DFT results

[vdW-DF-cx] Tl2Ag2GeTe4 (Fmm2): net magnetic moment μ = 0.00 μ_B/atom
[r2SCAN] MnCoB3(131) slab (Cmcm): work function φ = 5.01 eV
[G0W0 with spin-orbit coupling] Sb3AsS6 (Pmc21): calculated E_gap = 1.48 eV
[AFQMC on the volume (with the RPA's size correction)] tetragonal TlInSe2 (I4/mcm): V0 (AFQMC) = 27.79 Å³ per atom, volume correction ΔV/V from AFQMC = -0.2 %, B0 (AFQMC) = 31 GPa; vs observed: volume 27.90 Å³/atom (diffraction)
[r2SCAN] Cs3OBr (Pm-3m): calculated E_gap = 0.74 eV
[HSE06] rhombohedral Sb2Se3 (R-3m): calculated smallest direct gap = 0.32 eV; vs observed: Sb2Se3 (phase not stated): smallest direct gap 1.17 eV (polycrystal, stoichiometric)
[PBEsol+DMFT at 600 K with a fixed double counting] Lu5Pt4 (Pnma): magnetic-ion character at the poorer band edge in DMFT, set to 0 if gapless or if a wide band determines the gap = 0.00 %
[r2SCAN] SrNbO3 (Pnma): calculated density = 5.80 g/cc, formation energy with respect to competing phases = -1 meV/atom, cohesive energy = 6.45 eV/atom, total DOS at the Fermi energy = 0.26 per eV per atom
[r2SCAN] Nb4AlC2 (Cmcm): atomic volume = 14.0 Å³ per atom
[derived from DFT (r2SCAN)] palmierite-type Ba3Nb2O8: starting DFT (r2SCAN) gap for G0W0 = 5.27 eV
[r2SCAN] La2ZnGa3(111) slab (Fmmm): work function φ = 3.54 eV
[r2SCAN] TiGeO4 (Cmmm): formation energy per atom = -2.52 eV/atom
[HSE06] GeO (P212121): calculated smallest direct gap = 1.67 eV
[r2SCAN+rVV10] BeGeP2 (I-42d): formation energy per atom = -0.34 eV/atom
[r2SCAN+rVV10] Ga4GeSb2Se(101) slab (I-42m): surface energy per unit area = 0.74 J/m²
[r2SCAN+rVV10] CaZn2O3 (Immm): modulus of rigidity = 59 GPa, Young's modulus = 155 GPa
[r2SCAN] Y4In2O9 (P21/c): formation energy per atom = -3.07 eV/atom
[r2SCAN] CeY4S7 (Cm) (remark: the magnetic order is undecided): maximum local magnetic moment = 0.99 μB, magnetic polarization J = 0.00 T, magnitude of the spin polarisation P at the Fermi energy = 0.00 %
[r2SCAN] LaYMn4Si4 (P4/mmm): net magnetic moment μ = 0.00 μ_B/atom
[diffusion Monte Carlo on cohesion (with LDA's fixed nodes, against r2SCAN)] BaMgO2 (P3121): change in cohesive energy on going from DFT to diffusion QMC = -0.05 eV/atom
[r2SCAN] NaGe2N3 (Cmc21): calculated density = 4.78 g/cc, formation energy with respect to competing phases = -124 meV/atom, cohesive energy = 4.21 eV/atom
[the RPA on the bulk modulus (on r2SCAN's orbitals)] NbNi15Sb4 (P4/mmm): bulk modulus in the random-phase approximation = 178 GPa
[r2SCAN] Ba2ZnSi2O7 (P-421m): calculated density = 4.62 g/cc, formation energy with respect to competing phases = -14 meV/atom, cohesive energy = 5.87 eV/atom; vs observed: Ba2ZnSi2O7 (C2/c): density 4.75 g/cm³ (Eu-doped)
[r2SCAN] Na4Mn2O5 (Fddd): maximum local magnetic moment = 3.11 μB, magnetic polarization J = 0.00 T, energy by which FM order is favored over the best competing order = -149 meV per magnetic atom
[r2SCAN+U] AcFeO3 (Pm-3m): calculated density = 8.71 g/cc, formation energy with respect to competing phases = 11 meV/atom
[r2SCAN+rVV10] PbNdO (P4/nmm) (remark: 4f moments left out): net magnetic moment μ = 0.00 μ_B/atom
[r2SCAN+rVV10] La2NiGa(10-1) slab (P21/m), no spin: surface energy per unit area = 0.94 J/m²
[r2SCAN, initial state alone] Y12Ni6Pb (Im-3), element: Ni: average Ni 2p3/2 binding energy in the initial-state approximation = 852.62 eV, initial-state ΔEB of Ni 2p3/2 (max − min over sites) = 0.00 eV
[r2SCAN+rVV10] Ca5Sb3Cl (P63/mcm): calculated E_gap = 0.18 eV
[r2SCAN] Ti4MoC4N (P63/mmc): bulk modulus = 291 GPa
[r2SCAN] ScF3 (Pm-3m): bulk modulus = 99 GPa; vs observed: bulk modulus 60 GPa (powder, high-pressure diffraction in silicone oil)
[r2SCAN+rVV10] BeSnP2 (I-42d): net magnetic moment μ = 0.00 μ_B/atom